First-principles data

Formula; Space group; Case; Theory; Remark; Result; observed
cubic TaRhCo₄; No. 216; -; r²SCAN; -; "N(E) within ~0.2 eV of EF 1.028 states/eV per atom; spin polarisation near the Fermi level -55.70 %; largest single-site spin moment (m_max) 1.879 μ_B"; -
orthorhombic magnesium peroxide (MgO₂); No. 63; -; GGA-PBEsol; -; theoretical E_gap 1.6 eV; MgO2 (Pa-3): optical gap 4.41 eV (nanostructure, UV-Vis absorption)
monoclinic VNi₅; No. 12; -; GGA-PBEsol; -; "N(E) within ~0.2 eV of EF 1.040 states/eV per atom; Hill-averaged shear modulus GH 105.8 GPa; isotropic Young's modulus in the Voigt–Reuss–Hill (VRH) scheme 276.5 GPa; Poisson's ratio (Voigt–Reuss–Hill average) 0.308; polycrystalline longitudinal sound velocity 6.509 km/s; isotropic aggregate VS 3.431 km/s"; -
monoclinic NaAsS₂; No. 15; -; r²SCAN; -; atomic volume 22 Å³/atom; NaAsS2 (P21/c): volume 23.00 Å³/atom (diffraction)
tungsten (W); -; uniaxial strain ε = +1.5% along [110]; spline MEAM (force field); -; "elastic strain energy 4.550 meV atom⁻¹; σ_uniaxial (tensile > 0) 5.958 GPa"; -
Al4AsSb3; R3m; -; r²SCAN; -; atomic volume 28 Å³/atom; -
Mn2VAl3; P4/mmm; -; LDA; -; theoretical E_gap 0.0 eV; -
BaAgSeF; P4/nmm; +3% uniaxial strain along [100], other dimensions held; r²SCAN; -; "elastic strain energy 5.886 meV atom⁻¹; σ_uniaxial (tensile > 0) 2.721 GPa"; -
orthorhombic tungsten diboride (WB₂); No. 59; -; r2SCAN+SOC; -; atomic volume 10 Å³/atom; WB2 (P6/mmm): volume 8.03 Å³/atom (diffraction)
orthorhombic MgVO₃; No. 63; +1.6% (100) biaxial strain, out-of-plane dimension fixed; HSE06; -; "average nearest-neighbor distance ⟨dNN⟩ 1.833 angstrom; shortest V nearest-neighbour distance 1.639 angstrom; distance from vanadium to the furthest atom in its first coordination sphere 1.639 angstrom"; -
tetragonal CaNiPN; No. 129; -; HSE06; -; bulk elastic modulus 129 GPa; -
monoclinic barium sulfite (BaSO₃); No. 11; at the lattice parameters of BaSeO₃; HSE06; -; theoretical Eg^dir 5.931 eV; -
RhSn2; I4/mcm; +2% biaxial strain in the (001) plane; GGA-PBEsol; -; lowest optical phonon frequency at Γ (imaginary shown as negative) 68.67 cm^-1; -
Mg4Al; I4/m; -; HSE06; without LO-TO splitting; highest optical phonon frequency at Γ 253 cm^-1; -
ZrZn; P4/mmm; -; GGA-PBEsol; doubtful; "⟨vF⟩ 3.003 10⁵ m/s; Drude ħω_p (rms average over x, y and z) 1.957 eV; direction-averaged ρλ 52.25 10⁻¹⁶ Ω m²"; -
tetragonal Li₂MgZnBi₂; No. 115; at the lattice parameters of Li₂MgZnSb₂; BLYP; without LO-TO splitting; highest optical phonon frequency at Γ 330 cm^-1; -